Calculated properties

crystal & space group & system & functional & remark & result & measured \\
\hline
Co4 Hf1 Nb1 Si4 & Cmmm & - & HISS & - & isotropic aggregate VP 7.204 km/s; polycrystalline shear wave velocity 4.195 km/s; Debye temperature (elastic) 597.3 K & - \\
Fr2Mn2BrCl5 & Amm2 & +0.8% uniaxial strain along [100] & HSE06 & not the ground state & largest local magnetic moment (spin contribution) 4.615 Bohr magnetons & - \\
FeSi-type RuSi & - & -0.5% [110] uniaxial strain & TPSSh & - & calculated minimum direct energy gap 0.794 eV & unstrained RuSi (P213): band gap 0.26 eV (electrical transport) \\
NaIrS2 & P-3m1 & - & HSE06 & - & calculated minimum direct energy gap 2.420 eV; hole effective mass (harmonic mean over directions) 0.936 mₑ & - \\
Ag4 Hf4 Sc1 Y3 & Cm & - & PET-MAD-S 1.6 (machine-learned potential) & - & bulk modulus B0 71 GPa & - \\
Ca1 Mg1 O2 & Pmmn & biaxially strained by +1.6% in the (001) plane & DD-RSH-CAM & - & calculated band-gap energy 7.34 eV & - \\
Cd1 Cu1 Pt2 & P4mm & keeping the Pt2AuCu lattice & PBEsol & - & calculated band-gap energy 0.00 eV & - \\
Co2 Gd1 Lu1 Si2 & Imma & - & MACE-MPA-0 (machine-learned potential) & - & Debye temperature (elastic) 338.1 K & - \\
AgC2N3 & Pnma & -3% uniaxial strain along [001] & r2SCAN & without LO-TO splitting & highest-frequency Γ mode without LO–TO splitting 2350 cm-1 & - \\
Hf1 N4 V3 & Pmm2 & - & PBEsol+DMFT & - & max. long-lived d moment (PM state) 0.554 Bohr magnetons; maximum short-time (τ = 0) d-shell moment 1.753 Bohr magnetons; ratio of the quasiparticle effective mass to the band mass 1.493 & - \\
ordered Ta0.25Nb0.75CoSi & P-43m & - & r2SCAN & doubtful & hole effective mass (harmonic mean over directions) 0.578 mₑ & - \\
CdZn3TeSSe2 & Amm2 & - & HSE06 & - & mean bond length at the Te site for 4-fold coordination 2.658 angstrom & - \\